Calculated properties

Q: What does SevenNet-l3i5 (machine-learned potential) give for GaSnP2 [R-3m] (at 7.5 GPa)?
A: The volume is 17.5 Å³ per atom.

Task: estimate the MACE-MPA-0 (machine-learned potential) result for Sn3Ge2Si [P3m1].
Answer: volume 28.0 Å³ per atom

Q: What does DFT-PBEsol give for Ba2TiSnO6 [P4/mmm] ((110) biaxial strain, ε = +3%)?
A: The volume is 13.9 Å³ per atom.

Task: estimate the DFT-PBEsol result for In4AlN2Sb3 [R3m].
Answer: volume 25.6 Å³ per atom

Q: What does SevenNet-l3i5 (machine-learned potential) give for FeRu [P4/mmm] (-1% [100] uniaxial strain)?
A: The volume is 12.2 Å³ per atom.

In experiments on unstrained SiO2 (P3121), the volume is 12.58 Å³/atom (diffraction).
Task: estimate the DFT-PBEsol result for SiO2 [Ima2] ((001) biaxial strain, ε = -2.4%).
Answer: volume 17.3 Å³ per atom

Q: What does DFT-PBE give for PbSrSn2O6 [P4mm]?
A: The volume is 14.1 Å³ per atom.

In experiments on unstrained HfSiSe (P4/nmm), the volume is 18.27 Å³/atom (diffraction).
Task: estimate the DFT-PBE result for HfSiSe [P4/nmm] ((001) biaxial strain, ε = +2%).
Answer: volume 18.6 Å³ per atom